Calculated properties

compound & space group & case & functional & result & experiment \\
\hline
rhombohedral ordered Mg$_{0.4}$Cd$_{0.6}$S$_{0.2}$Se$_{0.8}$ & R3m & - & r2SCAN0 & calculated band gap E$_g$ 3.0 eV & - \\
TaNbCN & Imm2 & - & rMS-RPBEl & ΔH$_f$ -0.6 eV atom⁻¹ & - \\
rhombohedral Cd1 Cl6 Na2 Sn1 & R3 & - & DFT-PBEsol & Θ$_D$ (elastic) 195.3 K & - \\
MgSnP2O8 & C2/m & - & PET-OMAD-S (machine-learned potential) & G$_{Hill}$ 60.52 GPa; E$_{VRH}$ 145.2 GPa; ν$_H$ 0.200; longitudinal sound speed in the polycrystalline material 6.340 km/s; transverse sound velocity v$_t$ of the polycrystalline aggregate 3.883 km/s; Θ$_D$ (elastic) 565.8 K & - \\
TaWSe3Te & P3m1 & +3% biaxial strain in the (0001) plane & r2SCAN+rVV10 & calculated band gap E$_g$ 0.0 eV & - \\
trigonal Ag1 As1 Se1 & P-3m1 & - & DFT-r2SCAN & ΔH$_f$ 0.1 eV atom⁻¹ & - \\
ScGaN2 & P3m1 & -4.5% uniaxial strain along [1-100] & LDA (VWN) & calculated band gap E$_g$ 2.2 eV & - \\
Ba2Y2LiAg3 & I4mm & - & DFT-PBEsol & ΔH$_f$ -0.2 eV atom⁻¹ & - \\
antiperovskite Sr$_3$PbO & Pm-3m & under biaxial strain of -1% in the (110) plane & AM05 & cell volume per atom 27 Å3/atom & unstrained Sr3PbO (Pm-3m): volume 27.32 Å³/atom (diffraction) \\
trigonal C1 N4 Nb4 Ta1 & P3m1 & - & HISS & calculated band gap E$_g$ 0.0 eV & - \\
tetragonal ordered MgSe$_{0.5}$S$_{0.5}$ & P4/nmm & (2,2) superlattice & DFT-r2SCAN & calculated density 3.492 g/cm³; nearest-neighbor distance averaged over all atoms 2.592 angstrom; unit-cell parameter a 3.775 angstrom; unit-cell parameter c 10.65 angstrom; mean Se–neighbor distance (6 nearest neighbors) 2.697 angstrom; mean S–neighbor distance (6 nearest neighbors) 2.638 angstrom & - \\
tetragonal ordered ZnSn$_{0.5}$Ge$_{0.5}$Sb$_2$ & I-4 & - & SevenNet-l3i5 (machine-learned potential) & B$_0$ 37 GPa & - \\
cubic Ge1 Pt1 Zr1 & F-43m & - & DFT-PBEsol & electron band mass 1.11 m_e & - \\
orthorhombic Al2 Mo1 & Cmcm & - & PBEsol+DMFT & largest local d moment surviving at long times in the paramagnet 0.079 Bohr magnetons; maximum equal-time d-shell moment 1.687 Bohr magnetons; mass enhancement m*/m 1.107 & - \\
MoV2S6 & R-3 & +2.4% uniaxial strain along [11-20] & SCAN+rVV10 & D(E) averaged from about 0.2 eV below to about 0.2 eV above E$_F$ 0.598 states/eV per atom; strain energy E$_s$ 4.536 meV per atom; axial stress under uniaxial loading (tensile positive) 3.614 GPa & - \\
monoclinic Ti2 W1 & C2/m & - & DFT-PBEsol & lowest optical-branch frequency at the BZ center (negative for an imaginary mode) 78.93 1/cm & - \\
chalcopyrite zinc germanium diphosphide & - & under biaxial strain of -1% in the (110) plane & HSEsol+SOC & cell volume per atom 19 Å3/atom & unstrained ZnGeP2 (I-42d): volume 20.05 Å³/atom (diffraction) \\
rhombohedral Al2 Mg3 O6 & R3m & - & r2SCAN+D3(BJ)-ATM & orientationally averaged electronic relative permittivity ε$_r$,∞ 2.944; n$_∞$ (orientational average) 1.716; birefringence (n$_e$ − n$_o$) -0.022 & - \\
Zn3SeTe2 & I-4m2 & - & DFT (LDA) & elastic tensor component C$_{13}$ 55.00 GPa; elastic tensor component C$_{33}$ 83.22 GPa; elastic tensor component C$_{44}$ 33.39 GPa; ν$_H$ 0.333; longitudinal sound speed in the polycrystalline material 4.103 km/s; transverse sound velocity v$_t$ of the polycrystalline aggregate 2.054 km/s & - \\
monoclinic Ca1 Cl1 O1 & C2/m & - & r2SCAN+D3(BJ) & unit-cell parameter a 6.174 angstrom; cell length b 4.378 angstrom; unit-cell parameter c 8.555 angstrom; calculated density 2.633 g/cm³; nearest-neighbor distance averaged over all atoms 2.189 angstrom; mean Cl–neighbor distance (3 nearest neighbors) 2.719 angstrom & - \\
rhombohedral I6 K1 La1 Tl2 & R3 & - & DFT-HSE06 & calculated band gap E$_g$ 3.9 eV & - \\
rhombohedral Cs1 O3 Rb1 Sn2 & R-3m & under biaxial strain of -1.6% in the (10-10) plane & DFT-HSE06 & calculated lowest direct bandgap 1.751 eV; strain energy E$_s$ 2.224 meV per atom; average in-plane stress (tensile positive) -0.898 GPa & - \\
MgSn2Sb2 & Cmc21 & - & optB88-vdW & cell volume per atom 30 Å3/atom & - \\
tetragonal C1 Ge4 Pb1 & I-4m2 & external pressure of 3 GPa & DFT (LDA) & lowest optical-branch frequency at the BZ center (negative for an imaginary mode) 30.08 1/cm & - \\